Simulation summary

HSE06 gives a neutral Ag interstitial in Cs2ScAgF6 (space group Fm-3m) (40-atom cell) a calculated largest eigenvalue gap in the neighborhood of the Fermi level of 3.947 eV, a calculated electronic gap between occupied and empty levels of 0.751 eV, a total spin magnetic moment of the cell of 1 μB and a maximum local spin moment of 0.115 μB.
Experimentally, undoped SnO2 (P42/mnm) has a band gap of 3.6 eV (300 K, optical). DD-r²SCANH gives As incorporated on the O sublattice in tetragonal rutile SnO2 (6.25% As substitution) (remark: doubtful) a calculated largest eigenvalue gap in the neighborhood of the Fermi level of 2.041 eV.
HSE06 predicts that Ga6PAs2Sb3 (space group P1) has a calculated largest eigenvalue gap in the neighborhood of the Fermi level of 0.280 eV and a calculated electronic gap between occupied and empty levels of 0.280 eV.
In the lab, undoped AlAgO2 (orthorhombic β, Pna21) shows a band gap of 2.95 eV. HSE06 gives Ga incorporated on the Ag sublattice in beta-AlAgO2 (25% Ga substitution) a calculated largest eigenvalue gap in the neighborhood of the Fermi level of 1.926 eV and a calculated electronic gap between occupied and empty levels of 1.926 eV.
HSE06 gives SrCsCO3F (space group Amm2) a calculated largest eigenvalue gap in the neighborhood of the Fermi level of 6.072 eV and a calculated electronic gap between occupied and empty levels of 6.072 eV.
SCAN0 predicts that As substituting for P (site 5 of 8) in In7GaP8 (space group Cm) (1 in 16) has a calculated largest eigenvalue gap in the neighborhood of the Fermi level of 2.170 eV and a calculated electronic gap between occupied and empty levels of 2.170 eV.
r2SCAN predicts that Ga incorporated on the Si sublattice (site 5 of 5) in SnSi4 (space group I-4m2) (1 out of 40) has a calculated largest eigenvalue gap in the neighborhood of the Fermi level of 0.365 eV and a calculated electronic gap between occupied and empty levels of 0.000 eV.
DD-RSH-CAM gives Al3GaIn2Sb6 (space group Pm) a calculated largest eigenvalue gap in the neighborhood of the Fermi level of 1.013 eV and a calculated electronic gap between occupied and empty levels of 1.013 eV.
HSE06 gives Pb incorporated on the P sublattice (site 6 of 8) in BaP10 (space group Cmc21) (1 out of 60) a calculated largest eigenvalue gap in the neighborhood of the Fermi level of 1.059 eV and a calculated electronic gap between occupied and empty levels of 0.000 eV.
As measured, undoped ZnCu2GeS4 (stannite, I-42m) has a band gap of 2.25 eV (300 K, direct). BEEF-vdW predicts that Bi incorporated on the Ge sublattice in stannite ZnCu2GeS4 (space group I-42m) (1 out of 4) has a calculated largest eigenvalue gap in the neighborhood of the Fermi level of 0.243 eV and a calculated electronic gap between occupied and empty levels of 0.000 eV.
HSE06 predicts that Sn2F3Cl (space group P213) has a calculated largest eigenvalue gap in the neighborhood of the Fermi level of 4.573 eV and a calculated electronic gap between occupied and empty levels of 4.573 eV.
PBEsol+D3 predicts that Al incorporated on the Ga sublattice (site 1 of 3) in Ga5InP6 (space group Pmm2) (10% Al substitution) has a calculated largest eigenvalue gap in the neighborhood of the Fermi level of 1.343 eV and a calculated electronic gap between occupied and empty levels of 1.343 eV.
TASK gives Bi3SbS3Te3 (space group Cm) a calculated largest eigenvalue gap in the neighborhood of the Fermi level of 0.904 eV and a calculated electronic gap between occupied and empty levels of 0.904 eV.
When MgO (Fm-3m) is measured, the band gap is 7.83 eV. CAM-B3LYP gives MgO (space group Ibam) a calculated largest eigenvalue gap in the neighborhood of the Fermi level of 8.013 eV and a calculated electronic gap between occupied and empty levels of 8.013 eV.
Measurements on undoped AlAgS2 (I-42d) find a band gap of 3.13 eV (single crystal, room-temperature gap). HSE06 predicts that Pt incorporated on the Al sublattice in AlAgS2 (space group P3m1) (1 out of 9) has a calculated largest eigenvalue gap in the neighborhood of the Fermi level of 1.864 eV, a calculated electronic gap between occupied and empty levels of 0.000 eV, a total spin magnetic moment of the cell of 1 μB and a maximum local spin moment of 0.448 μB.
LC-ωPBE predicts that Cl incorporated on the N sublattice in γ-Ge3N4 (space group Fd-3m) (6.25% Cl substitution) (remark: doubtful) has a calculated largest eigenvalue gap in the neighborhood of the Fermi level of 5.794 eV.
DD-r²SCANH predicts that Ge incorporated on the Bi sublattice in Bi2S3O12 (space group C2/c) (1 out of 4) (remark: doubtful) has a calculated largest eigenvalue gap in the neighborhood of the Fermi level of 3.884 eV.
GW (G0W0 from r²SCAN) gives vanadium incorporated on the S sublattice in SO3 (space group P21/c) (1 out of 8) (remark: doubtful) a calculated largest eigenvalue gap in the neighborhood of the Fermi level of 3.312 eV.
PBEsol predicts that S incorporated on the Se sublattice (site 1 of 3) in ZnBe2Se3 (space group Cc) (1 out of 18) has a calculated largest eigenvalue gap in the neighborhood of the Fermi level of 2.532 eV and a calculated electronic gap between occupied and empty levels of 2.532 eV.
In experiments on undoped LiO (P63/mmc), the optical gap is 3.0 eV (powder, 295 K, UV/Vis diffuse reflectance). r2SCAN predicts that W incorporated on the Li sublattice (site 2 of 2) in hexagonal LiO (1 out of 16) has a calculated largest eigenvalue gap in the neighborhood of the Fermi level of 2.312 eV and a calculated electronic gap between occupied and empty levels of 0.000 eV.
LDA predicts that Al incorporated on the B sublattice in Ga2SrB2O7 (space group R32) (1 out of 8) has a calculated largest eigenvalue gap in the neighborhood of the Fermi level of 3.602 eV and a calculated electronic gap between occupied and empty levels of 3.602 eV.
HISS gives S incorporated on the Se sublattice in CdY2Se4 (space group I41/amd) (1 out of 16) a calculated largest eigenvalue gap in the neighborhood of the Fermi level of 1.896 eV and a calculated electronic gap between occupied and empty levels of 1.896 eV.
HSE06 gives As incorporated on the Te sublattice in TlHgKTe (space group F-43m) (1 out of 8) (remark: doubtful: the k-mesh, or the interpolation on it, may be too coarse) a calculated largest eigenvalue gap in the neighborhood of the Fermi level of 0.854 eV.
HSE06 predicts that Bi incorporated on the Os sublattice in OsRuTe4 (space group P2/m) (1 out of 4) has a calculated largest eigenvalue gap in the neighborhood of the Fermi level of 0.386 eV and a calculated electronic gap between occupied and empty levels of 0.000 eV.
SCAN gives SnPb3S2Se2 (space group Pmm2) a calculated largest eigenvalue gap in the neighborhood of the Fermi level of 0.218 eV and a calculated electronic gap between occupied and empty levels of 0.218 eV.
r2SCAN predicts that Ge incorporated on the P sublattice in TiBaP2S8 (space group P-3) (1 out of 6) has a calculated largest eigenvalue gap in the neighborhood of the Fermi level of 1.029 eV and a calculated electronic gap between occupied and empty levels of 0.000 eV.
r2SCAN gives RbKZnGe (space group Amm2) a calculated largest eigenvalue gap in the neighborhood of the Fermi level of 0.569 eV and a calculated electronic gap between occupied and empty levels of 0.569 eV.
HSE06 predicts that Cd incorporated on the Ag sublattice in NbAg3S4 (space group P-43m) (1 out of 12) has a calculated largest eigenvalue gap in the neighborhood of the Fermi level of 1.397 eV, a calculated electronic gap between occupied and empty levels of 0.791 eV, a total spin magnetic moment of the cell of 1 μB and a maximum local spin moment of 0.279 μB.
B1WC gives HgCu2GeS2Se2 (space group Fmm2) a calculated largest eigenvalue gap in the neighborhood of the Fermi level of 0.813 eV and a calculated electronic gap between occupied and empty levels of 0.813 eV.
PBEsol0 gives a neutral S vacancy (site 2 of 2) in ZnGa2S2Te2 (space group P1) (35-atom cell) a calculated largest eigenvalue gap in the neighborhood of the Fermi level of 2.756 eV and a calculated electronic gap between occupied and empty levels of 2.756 eV.
DD-PBE0 gives P incorporated on the O sublattice (site 3 of 3) in brownmillerite-type Al2Ca2O5 (1 out of 20) (remark: doubtful) a calculated largest eigenvalue gap in the neighborhood of the Fermi level of 2.959 eV.
HSE06 predicts that Re incorporated on the Sc sublattice in wolframite-type TaScO4 (1 out of 4) has a calculated largest eigenvalue gap in the neighborhood of the Fermi level of 2.107 eV, a calculated electronic gap between occupied and empty levels of 1.258 eV, a total spin magnetic moment of the cell of 2 μB and a maximum local spin moment of 1.790 μB.